DFT results

Au₂HPS₄ (#1), (001) in-plane biaxial strain of +2% by PET-OMat-S+D3(BJ) (machine-learned potential) => atomic volume 20.7 Å^3/atom
WCaO₄ (#88) by GGA-PBEsol => total (electronic + ionic) dielectric constant 11.5; vs experiment: static permittivity = 10.7 (powder, microwave permittivity measurement)